GaIn2Se4, two-dimensional (2D) nanosheet, in-plane strain: -1.5%, biaxial by RPBE -> density of electronic states g(E) within roughly 0.2 eV on either side of the Fermi level 0.444 states/eV per atom
Cd3ZnO4 (P-43m), under biaxial strain of +1% in the (111) plane, other dimensions fixed by PET-OMat-S (machine-learned potential) -> total energy per atom referenced to zero strain 2.178 meV atom⁻¹, average in-plane normal stress (+ tensile, − compressive) 2.164 GPa
Ni2Pt2GeSi3 (Pm) by PBE -> shortest bond length from Ni to its first coordination sphere 2.312 Å, maximum distance from Ni to its first-shell neighbors 2.927 Å
Sb4SSe2Te3, two-dimensional (2D) nanosheet by WC (remark: doubtful) -> VBM depth below vacuum 5.21 eV
AlMn2V (P4/mmm) by PBE (remark: doubtful) -> ρ_calc 6.328 g/cc, average nearest-neighbor distance 2.521 Å
M'-TaLuO4 by PBEsol -> average volume per atom 11.8 Å³ per atom; vs lab value: volume = 11.92 Å³/atom (diffraction)
SnHf3O8 (C2/m), using the Ge3SnO8 cell parameters by mBJ (remark: doubtful: a control may not isolate what it is meant to, or may not be quite as described) -> calculated energy band gap 5.63 eV
Li6S2ClI (P4/mmm) by WC (remark: doubtful: it includes the strain energy of another functional's geometry) -> ΔEf -1.34 eV/atom
Hg2Cd3S2Te3 (Cm), +1.5% isotropic strain within the (001) plane by PET-OMat-S (machine-learned potential) -> total energy per atom referenced to zero strain 1.856 meV atom⁻¹, average in-plane normal stress (+ tensile, − compressive) 0.602 GPa
AlRuLa2O6 (P4/mmm) by rSCAN (remark: doubtful) -> largest local magnetic moment (spin contribution) 0.759 μB
SnGeO4 (Cmmm), +1.2% uniaxial strain along [010] by rigid-ion Morse (force field) -> average volume per atom 10.7 Å³ per atom
SMoO6 (P4/mmm) by MACE-MPA-0 (machine-learned potential) -> Hill shear modulus 124.3 GPa, Young's modulus (Voigt–Reuss–Hill average) 304.9 GPa, second-order elastic constant C11 363.4 GPa, second-order elastic constant C12 172.8 GPa, second-order elastic constant C13 26.02 GPa, second-order elastic constant C33 493.6 GPa